[r²SCANh] tetragonal Ga3PAs2 (#119): calculated minimum direct energy gap = 1.905 eV
[HISS] rhombohedral ordered Cd0.25Zn0.75O (#160): calculated minimum direct energy gap = 2.433 eV [measured: Cd0.25Zn0.75O (alloy, P63mc): band gap = 2.46 eV (film, near-band-edge luminescence)]
[DFT-r2SCAN] orthorhombic ordered AgGa0.5Al0.5O2 (#51): calculated minimum direct energy gap = 1.560 eV
[GW (G0W0 from r²SCAN)] trigonal TiSi5C6 (#156): calculated minimum direct energy gap = 2.123 eV
[DFT-HSE06] cubic BaGeF6 (#225): calculated minimum direct energy gap = 8.672 eV
[optPBE-vdW] tetragonal LiBa4CuC2O10 (#121), -0.75% uniaxial strain along [100]: calculated minimum direct energy gap = 1.642 eV
[DFT (LDA)] SiGe5N8 (Cc): calculated minimum direct energy gap = 3.390 eV
[HSE12s] tetragonal BaLaAuO4 (#107) (remark: doubtful): calculated minimum direct energy gap = 0.815 eV
[rVV10] trigonal BSe (#164): calculated minimum direct energy gap = 2.886 eV
[r²SCAN+rVV10] alpha-Mg2C3, -3.6% biaxial strain in the (001) plane, other dimensions held: calculated minimum direct energy gap = 3.272 eV
[sX-LDA] tetragonal Rb2CsNbO4 (#121): calculated minimum direct energy gap = 4.668 eV
[HSE03] tetragonal K2CaTa2O7 (#139): calculated minimum direct energy gap = 3.771 eV
[PBE0@PBE] AlAs: calculated minimum direct energy gap = 3.437 eV [measured: smallest direct gap = 3.03 eV (zincblende, 300 K, excitonic gap, high impurity content, photoluminescence)]
[AM05] monoclinic Li2YAlSeS3 (#6): calculated minimum direct energy gap = 1.772 eV
[DFT-r2SCAN] rhombohedral ordered InSe0.75S0.25 (#160), +1% biaxial strain in the (0001) plane: calculated minimum direct energy gap = 0.731 eV
[DFT (LDA)] Sr4YSc7O16 (Pm), at 2 GPa: calculated minimum direct energy gap = 3.334 eV
[r²SCAN+D3(BJ)-ATM+SOC] orthorhombic ordered ZnS0.4Se0.6 (#44), +1.2% uniaxial strain along [010]: calculated minimum direct energy gap = 1.988 eV [measured: ZnS0.4Se0.6 (alloy, F-43m): band gap = 2.83 eV (film, optical transmittance)]
[DFT-HSE06] orthorhombic ordered BeHgS0.5Te1.5 (#25): calculated minimum direct energy gap = 0.955 eV
[LC-ωPBE] Ga2Al5As4Sb3 (R3m): calculated minimum direct energy gap = 4.915 eV
[DFT-HSE06] rhombohedral ordered ZnSn0.5Si0.5O3 (#146), +1.2% biaxial strain in the (11-20) plane: calculated minimum direct energy gap = 3.850 eV
[DFT-HSE06] rhombohedral ordered Zr0.5Hf0.5C (#160): calculated minimum direct energy gap = 0.895 eV
[mBEEF] rhombohedral Br (#166): calculated minimum direct energy gap = 1.622 eV
[DD-r²SCANH] orthorhombic InAl5PAs5 (#25), at 4 GPa: calculated minimum direct energy gap = 2.169 eV
[DFT-HSE06] tetragonal ordered Sn0.5Ge0.5O2 (#109): calculated minimum direct energy gap = 3.084 eV
[HSE06+D3(BJ)] trigonal ordered Hf0.25Zr0.25Ti0.5S2 (#156), -3% uniaxial strain along [11-20], other dimensions held: calculated minimum direct energy gap = 1.101 eV
[DFT-PBEsol] orthorhombic Ca3MgO4 (#65), +0.8% uniaxial strain along [001]: calculated minimum direct energy gap = 3.887 eV
[DFT-HSE06] trigonal ZnHfN2 (#156), +4.5% uniaxial strain along [0001], other dimensions held: calculated minimum direct energy gap = 3.071 eV
[B3LYP] InGa5As6 (P3m1), on the lattice of InGa5P6: calculated minimum direct energy gap = 1.694 eV
[M08-HX] triclinic ordered LiIn0.5Al0.5Se0.5S1.5 (#1), -1.6% biaxial strain in the (001) plane: calculated minimum direct energy gap = 5.974 eV
[DFT-HSE06] trigonal HgAlSeI (#156): calculated minimum direct energy gap = 1.816 eV
[DFT-HSE06] orthorhombic ScGa2N3 (#71): calculated minimum direct energy gap = 2.960 eV
[DFT-HSE06] SnSe (P3m1), +2.4% biaxial strain in the (0001) plane: calculated minimum direct energy gap = 1.105 eV [measured: unstrained SnSe (orthorhombic layered, Pnma): smallest direct gap = 1.06 eV (single crystal, 300 K, spectroscopic ellipsometry)]